PET-OMat-S (machine-learned potential) predicts that trigonal InGaAlSb$_3$ (space group P3m1) (under uniaxial strain of +0.75% in the [1-100] direction) has a V/N of 32 A^3/atom.
PET-OMat-S (machine-learned potential) predicts that TaW4Mo3 (space group Cmmm) (+2% uniaxial strain along [010]) has a strain energy of 5.821 meV/atom and a uniaxial stress σ (positive in tension) of 5.756 GPa.
PBE predicts that orthorhombic Sc$_3$InAlN$_5$ (space group Imm2) (+0.75% biaxial strain parallel to (001)) has a V/N of 11 A^3/atom.
vdW-DF gives GaAlSb2 (space group P3m1) (+2% biaxial strain in the (11-20) plane) a softest optical mode frequency at q = 0 (negative if unstable) of 44.75 cm^-1.
vdW-DF-cx gives monoclinic ordered Sn$_{0.5}$Ge$_{0.5}$ (space group Pm) (+3.38% [010]/[001] shear strain) a mean density of states in a window of roughly ±0.4 eV centred on E$_F$ of 0.089 states/eV per atom, a strain energy of 2.735 meV/atom and a shear stress of 0.848 GPa.
Experimentally, Si2CN4 (Aea2) has a = 5.44, b = 13.58, c = 4.81 Å (powder, diffraction, on the paper's own axes). PBEsol gives orthorhombic Si$_2$CN$_4$ (space group Aea2) (-2.4% biaxial strain parallel to (001)) a cell parameter a of 5.376 Å, a b lattice parameter of 13.67 Å, a c-axis lattice parameter of 4.883 Å, a volumetric mass density of 2.299 g/cm^3, a mean nearest-neighbor separation of 1.492 Å and a shortest Si–X distance (X in the first shell) of 1.688 Å.
MACE-MPA-0+D3(BJ) (machine-learned potential) gives Sb2GeO5 (space group Cmc21) a B$_0$ of 59 GPa.
r2SCAN gives GaInZr2N4 (gallium indium zirconium nitride) (space group Cmmm) a mean density of states in a window of roughly ±0.2 eV centred on E$_F$ of 0.246 states/eV per atom.
PBE predicts that tetragonal SbSi$_2$TaO$_8$ (space group I-4m2) has a volumetric mass density of 5.860 g/cm^3, a mean nearest-neighbor separation of 1.739 Å, a cell parameter a of 6.777 Å, a c-axis lattice parameter of 6.008 Å and a mean bond length between the Sb site and its 8 nearest neighbours of 2.336 Å.
GFN1-xTB (tight binding) predicts that monoclinic SnGe$_6$Pb (space group Pm) (-1% biaxial strain parallel to (100)) has a V/N of 27 A^3/atom.
PET-OMat-S (machine-learned potential) predicts that hexagonal Zr$_6$FeTe$_2$ (space group P-62m) (uniaxial ε_[1-100] = +3%, ε$_⊥$ = 0) has a strain energy of 9.406 meV/atom and a uniaxial stress σ (positive in tension) of 4.558 GPa.
r2SCAN+rVV10 predicts that orthorhombic ZrTi$_2$N$_3$ (space group Immm) has a theoretical bandgap energy of 0.0 eV.
PBE+SOC predicts that In4SeS3 (space group Pm) (remark: doubtful: it includes the strain energy of another functional's geometry) has a formation enthalpy of -0.5 eV atom⁻¹.
When InSb (zincblende, F-43m) is measured, the highest zone-centre phonon is 179.6 cm⁻¹ (300 K, polarized micro-Raman). revPBE+D3(BJ) gives rock salt indium antimonide (remark: without LO-TO splitting) a maximum zone-center phonon frequency (no LO-TO splitting) of 119 cm^-1.
PBEsol gives LiAgCSe3 (space group Cc) a V/N of 21 A^3/atom.
r2SCAN predicts that rhombohedral ordered Ge$_{0.75}$Si$_{0.25}$ (space group R-3m) (+0.5% biaxial strain parallel to (0001)) has a V/N of 22 A^3/atom.
PBE predicts that trigonal ordered CdSe$_{0.25}$Te$_{0.75}$ (space group P3m1) has a V/N of 35 A^3/atom.
PBEsol predicts that monoclinic Co$_3$Pt$_2$Ni$_3$ (space group Pm) (under uniaxial strain of +1.5% in the [010] direction) has a maximum first-shell Co–neighbour separation r$_{max}$ of 2.648 Å and a mean transverse normal strain of -0.424 %.
MACE-MPA-0 (machine-learned potential) gives orthorhombic silver metagermanate (space group Cmc2$_1$) a softest optical mode frequency at q = 0 (negative if unstable) of 20.36 cm^-1.
PBE gives Na7CrP4 (space group Pmn21) a maximum atom-resolved spin moment of 1.280 μ_B.
PBEsol gives hexagonal Sc$_5$GaN$_6$ (space group P-6m2) a hole effective mass m$_h$* harmonically averaged over directions of 0.309 m_e, an isotropic shear modulus μ (Hill approximation) of 69.71 GPa, a Hill Young's modulus E$_H$ of 184.2 GPa, a ν (Hill average) of 0.321 and a longitudinal sound speed in the polycrystalline material of 8.035 km/s.
LDA predicts that orthorhombic ordered Ge$_{0.5}$Si$_{0.5}$O$_2$ (space group Cmmm) has a V/N of 8 A^3/atom.
PBE predicts that a sheet of bismuth chloride (uniaxial ΔL/L$_0$ = +0.8% along the in-plane direction orthogonal to a shortest lattice vector) has a strain energy of -0.058 meV/atom and a uniaxial stress (tension positive) of 0.062 N/m.
r2SCAN predicts that orthorhombic TiVGe$_4$ (space group F222) (under uniaxial strain of +2% in the [010] direction) has a cell parameter a of 4.917 Å, a b lattice parameter of 8.677 Å, a c-axis lattice parameter of 8.635 Å, a volumetric mass density of 7.018 g/cm^3, a mean nearest-neighbor separation of 2.584 Å and a shortest V–X distance (X in the first shell) of 2.592 Å.
PBEsol predicts that rhombohedral CdInAlO$_4$ (space group R3m) (under uniaxial strain of -2% in the [11-20] direction) (remark: doubtful: the differences between the cells may be largely numerical noise or rounding) has an average electron effective mass of 0.22 m_e.
PBE+D3(BJ) predicts that rhombohedral In$_3$Te$_4$ (space group R-3m) (+0.8% biaxial strain parallel to (0001)) has a V/N of 30 A^3/atom.
PBE predicts that Cr3Fe3Sn2 (space group Amm2) (remark: doubtful: it includes the strain energy of another functional's geometry) has a formation enthalpy of 0.2 eV atom⁻¹.
r2SCAN predicts that hexagonal nickel(II) sulfide (+2.4% (0001) biaxial strain, out-of-plane dimension fixed) has a softest optical mode frequency at q = 0 (negative if unstable) of 81.20 cm^-1.
PBE gives tetragonal Nb$_5$Fe$_4$Si$_4$ (space group I4/m) a magnetic moment per atom of 0.0 μB per atom.
PBE predicts that cubic ordered Hf$_{0.5}$Zr$_{0.5}$Mo$_2$ (space group F-43m) (under uniaxial strain of -3% in the [001] direction) has a volumetric mass density of 10.00 g/cm^3, a mean nearest-neighbor separation of 2.798 Å, a shortest Hf–X distance (X in the first shell) of 3.075 Å, a maximum first-shell Hf–neighbour separation r$_{max}$ of 3.279 Å and a mean transverse normal strain of 1.151 %.
PET-OMat-S (machine-learned potential) gives orthorhombic MnFe$_3$ (space group Pmm2) (-1.6% biaxial strain parallel to (010)) a strain energy of 10.21 meV/atom and a mean in-plane stress σ$_∥$ (positive = tensile) of -10.06 GPa.
PBEsol predicts that DyBi2O4I (space group P4/mmm) has a maximum atom-resolved spin moment of 4.892 μ_B.